Computed values

1. Co2 Li5 Mn5 O12 (space group C2): PBE+U volume 9 Å³ per atom
2. Ga3 In1 Te4 (space group P3m1), uniaxial strain ε = +1% along [1-100]: MACE-MPA-0+D3(BJ) (machine-learned potential) volume 31 Å³ per atom
3. Pt1 Se4 Sn1 (space group P2/m): rev-vdW-DF2 volume 24 Å³ per atom
4. Co1 Ge1 Ir1 Si1 (space group P2_1), uniaxial strain ε = +2% along [001]: PBEsol volume 13 Å³ per atom
5. chalcopyrite AgAlS2 (space group I-42d): r2SCAN volume 21 Å³ per atom [experiment: volume = 20.80 Å³/atom (diffraction)]
6. GeSi3O8 (space group P3), -1.6% uniaxial strain along [0001]: rigid-ion Morse (force field) volume 17 Å³ per atom
7. C1 Hf2 N1 (space group R-3m), uniaxial strain ε = +1.5% along [0001]: SevenNet-l3i5 (machine-learned potential) volume 12 Å³ per atom
8. As10 Ba3 Hf3 Mg2 (space group Amm2): PET-OMat-S (machine-learned potential) volume 25 Å³ per atom
9. Br3 Cl3 Cs2 Sn2 (space group Cm): r2SCAN volume 37 Å³ per atom
10. alpha-mercury(I) molybdate, uniaxial strain ε = +0.8% along [001]: r2SCAN+rVV10 volume 16 Å³ per atom
11. fcc Ir (space group Fm-3m), at 1.5 GPa: MACE-MPA-0 (machine-learned potential) volume 14 Å³ per atom [experiment: Ir (Fm-3m) at ambient pressure: volume = 14.15 Å³/atom (diffraction)]
12. In6 La1 (space group P4/nbm), uniaxial strain ε = +1.5% along [100]: PET-OMat-S (machine-learned potential) volume 28 Å³ per atom
13. Cd4 S1 Se2 Te1 (space group P3m1), (0001)-plane biaxial strain: +1.5%: PBEsol volume 29 Å³ per atom
14. Cd1 H2 (space group Fm-3m): PBE volume 11 Å³ per atom
15. YFe3 (space group R-3m), -1.6% biaxial strain in the (0001) plane: SevenNet-l3i5 (machine-learned potential) volume 15 Å³ per atom
16. HfPtS4 (space group P2/m): rev-vdW-DF2 volume 20 Å³ per atom
17. Al2O3 (space group R3m), -1.5% uniaxial strain along [11-20]: rigid-ion Morse (force field) volume 9 Å³ per atom [experiment: unstrained Al2O3 (R-3c): volume = 8.50 Å³/atom (diffraction)]
18. Ag2 Cd1 Sn1 (space group Fm-3m): PBEsol volume 20 Å³ per atom
19. Cd1 O4 Si1 Zn1 (space group Pmc2_1), at 4 gigapascals: PBE volume 10 Å³ per atom
20. Ca2 Nb1 Se6 Ti1 (space group P-3m1): LDA volume 23 Å³ per atom
21. GeS (space group R3m), -0.75% biaxial strain in the (0001) plane: PBE volume 21 Å³ per atom [experiment: unstrained GeS (Pnma): volume = 20.54 Å³/atom (diffraction)]
22. Ge2Ga2Te5 (space group P-3m1), +1.6% biaxial strain in the (0001) plane: rev-vdW-DF2 volume 27 Å³ per atom
23. Pt2Si (diplatinum silicide) (space group P6_3/mmc): r2SCAN volume 15 Å³ per atom [experiment: Pt2Si (I4/mmm): volume = 15.49 Å³/atom (diffraction)]
24. Co1 Hf1 O3 (space group R-3): PET-OMat-S (machine-learned potential) volume 12 Å³ per atom